Calculated properties

A neutral Al interstitial in Al2PAs (R3m) (28-atom cell, from the pure elements) was studied in DFT-LDA (remark: doubtful: it includes the strain energy of another functional's geometry), where its formation enthalpy equals 2.99 eV. The (11-20) surface of InGaPAs (R3m) (8.3 Å film) was studied in GGA-PBE, where its mean distance to the closest neighbouring atom equals 2.481 Å, its z_max − z_min of the slab's atomic positions equals 7.202 Å and its shortest nearest-neighbor distance equals 2.366 Å. A 2D sheet of β-gallium selenide (3-layer) was studied in PBE0@PBE, where its conduction band minimum below the vacuum level equals 3.35 eV. In experiments on GaSe (phase not stated), the electron affinity is 3.35 eV. Within PET-OMat-S (machine-learned potential), MnFe2Ni3 (P2/m) is found to have a formation energy of -0.04 eV atom⁻¹. Within PBE+D3, a (100)-oriented surface of monoclinic gallium oxide (17.9 Å thin film) is found to have a conduction band minimum below the vacuum level of 4.77 eV. Experiment gives the (100) surface of Ga2O3 (C2/m) an electron affinity of 4 eV (single crystal, (100) face, photoemission spectroscopy). A (11-20)-oriented surface of SrAgAs (P63/mmc) (6.7 Å thin film) was studied in r2SCAN meta-GGA, where its γ_surf equals 0.94 J m-2. Within GGA-PBE, the (001) surface of ZrTa2C3 (Immm) (9.6 Å film) is found to have a γ_surf of 3.68 J m-2. Within GGA-PBEsol, tin carbide (SnC) (P3m1) is found to have a volume of 16.3 Å³ per atom. A 2D sheet of Sn2GeSb6Te12 was studied in GGA-PBEsol (remark: doubtful: it includes the strain energy of another functional's geometry), where its mixing enthalpy ΔH_mix with respect to GeSb2Te4 and SnSb2Te4 in the same 2D structure equals 3.095 meV atom⁻¹. Cd4S3Te (R-3m) was studied in r2SCAN meta-GGA, where its lattice constant a equals 3.958 Å and its c-axis length equals 39.15 Å. ordered Al0.5Ga0.5As (P3m1) was studied in GGA-PBEsol, where its volume equals 23.0 Å³ per atom. Within LAK, a (110)-oriented surface of ordered PbS0.5Se0.5 (P4/mmm) (12.0 Å thin film) is found to have a conduction band minimum below the vacuum level of 2.96 eV. Cs4Au6S5 (P31m) was studied in GGA-PBEsol, where its lattice constant a equals 10.24 Å and its c-axis length equals 5.325 Å. When Cs4Au6S5 (P31m) is measured, a = 10.243, c = 5.29 Å (diffraction). Within GGA-PBE, ordered Ta0.5Nb0.5C (P-3m1) is found to have a lattice constant a of 3.169 Å and a c-axis length of 15.51 Å. YScInN3 (I4mm) was studied in PET-OMAD-S (machine-learned potential), where its bulk modulus equals 169 GPa. Within optB88-vdW, a (010)-oriented surface of Ga2AlNAs2 (Imm2) (5.7 Å thin film) is found to have a WF of 4.57 eV.